| Compound | Symmetry | Case | experimental value | Theory | Remark | Result |
|---|---|---|---|---|---|---|
| trigonal MoTaSe2Te2 | P3m1, trigonal | neutral interstitial hydrogen, simulation box of 24 atoms | - | rev-vdW-DF2 | - | electronic DOS in a window of about ±0.4 eV centered on the Fermi energy 0.314 states/eV per atom |
| cubic TaCaO3 | Pm-3m, cubic | - | - | DFT-PBEsol | - | a-axis lattice constant 3.987 angstrom |
| trigonal ordered Ti0.5Hf0.5Se2 | P-3m1, trigonal | bismuth at the hafnium position, 1/4 substitution | - | DFT (LDA) | - | electronic DOS in a window of about ±0.4 eV centered on the Fermi energy 0.398 states/eV per atom |
| tetragonal Be2CaGe2 | P4/nmm, tetragonal | neutral germanium vacancy defect (4-fold site), simulation box of 30 atoms | - | DFT-PBE | - | avg. 1NN radial relaxation around the defect (+ outward, − inward) 0.041 angstrom; displacement d_max of the most displaced host atom 0.105 angstrom |
| monoclinic ReMo2S3Se3 | Cm, monoclinic | isolated sheet, 1 layer thick | - | PBE+D3(BJ) | doubtful | work function φ 3.98 eV |
| ScAlN2 | Pna21 | (010) surface, 3.4 Å film | - | DFT-r2SCAN | - | nearest-neighbor distance averaged over all atoms 1.842 angstrom; geometric slab thickness excluding atomic radii 1.790 angstrom; shortest interatomic distance 1.782 angstrom |
| InSb3Se3Te3 | - | isolated sheet | - | HSE06@PBE | doubtful | conduction band minimum below the vacuum level 4.58 eV |
| lonsdaleite elemental silicon | - | neutral interstitial oxygen, 36-site supercell, all Δμ = 0 relative to the elemental phases | - | DFT-PBE | - | ΔE_f -2.50 eV |
| rhombohedral HfZnO3 | R3c, rhombohedral | - | - | DFT-PBE | - | calculated bandgap 3.66 eV |
| tetragonal tungsten silicide | - | rhenium at the tungsten position, 1/9 substitution | - | DFT-PBEsol | - | a-axis lattice constant 3.203 angstrom; c lattice constant 7.801 angstrom; doped-site bond distance d_avg, averaged over the 10 nearest neighbours 2.611 angstrom; per-atom volume change ΔV/V_0 -0.332 % |
| tetragonal Ru2YSi2 | I4/mmm, tetragonal | - | - | PET-OMat-S (machine-learned potential) | - | E_f -0.90 eV/atom |
| half-Heusler BiNiY | - | neutral bismuth self-interstitial, 24-site supercell, all Δμ = 0 relative to the elemental phases | - | DFT-PBEsol | - | ΔE_f 4.67 eV |
| rhombohedral nickel monoxide | R-3m, rhombohedral | chromium at the nickel position, 1/14 substitution | - | PBE+U | doubtful | total spin magnetic moment of the cell 2 μB |
| alpha-trilithium nitride | - | (10-10) face, 15.6 Å thick film | - | PET-OMat-S (machine-learned potential) | - | surface formation energy 0.51 J m⁻² |
| alpha-cristobalite silicon dioxide | - | (001) face, 5.3 Å thick film | bulk SiO2 (P42/mnm): optical gap 8.75 eV (single crystal, 290 K, optical absorption threshold) | DFT-PBEsol | - | calculated E_g^dir 3.423 eV |
| tetragonal Re2GaCsO6 | P4/mmm, tetragonal | - | - | DFT-PBEsol | doubtful | electronic DOS in a window of about ±0.4 eV centered on the Fermi energy 0.502 states/eV per atom |
| In3Al2P5 | I-4m2 | - | - | DFT-PBEsol | - | a-axis lattice constant 4.035 angstrom; c lattice constant 28.54 angstrom; density 3.954 g/cm³; nearest-neighbor distance averaged over all atoms 2.457 angstrom; shortest interatomic distance 2.389 angstrom |
| Pt8GeSi3 | Pm | - | - | DFT-PBE | - | average distance from Pt to its 13 nearest neighbors 2.895 angstrom |
| tetragonal Ti2PbSrO6 | P4mm, tetragonal | bismuth at the titanium position (site 2 of 2), 25% Bi doping | Pb0.5Sr0.5TiO3 (alloy): optical gap 3.55 eV (film) | DFT-r2SCAN | - | calculated widest gap in the density of states around E_F 0.698 eV; calculated highest occupied to lowest unoccupied eigenvalue gap 0.000 eV |
| monoclinic InScSi2O7 | C2, monoclinic | - | - | DFT-PBE | - | E_f -2.68 eV/atom |
| rhombohedral ZrMg | R-3m, rhombohedral | (11-20) face, 9.1 Å thick film | - | DFT (LDA) | - | electronic DOS in a window of about ±0.2 eV centered on the Fermi energy 0.914 states/eV per atom |
| In2Ga3As5 | R3m | (11-20) surface, 6.2 Å film | - | DFT-PBEsol | - | nearest-neighbor distance averaged over all atoms 2.499 angstrom; geometric slab thickness excluding atomic radii 4.891 angstrom; shortest interatomic distance 2.425 angstrom |
| zinc-blende Si0.5Ge0.5 | - | (110) face, 5.9 Å thick hydrogen-passivated film | - | DFT-PBE | - | ionization potential (IP) 4.47 eV |
| monoclinic ordered Ge0.5Si2.5N4 | Pm, monoclinic | carbon at the nitrogen position (site 1 of 8), 1/24 substitution | - | DFT (LDA) | - | ΔE_sub 4.20 eV |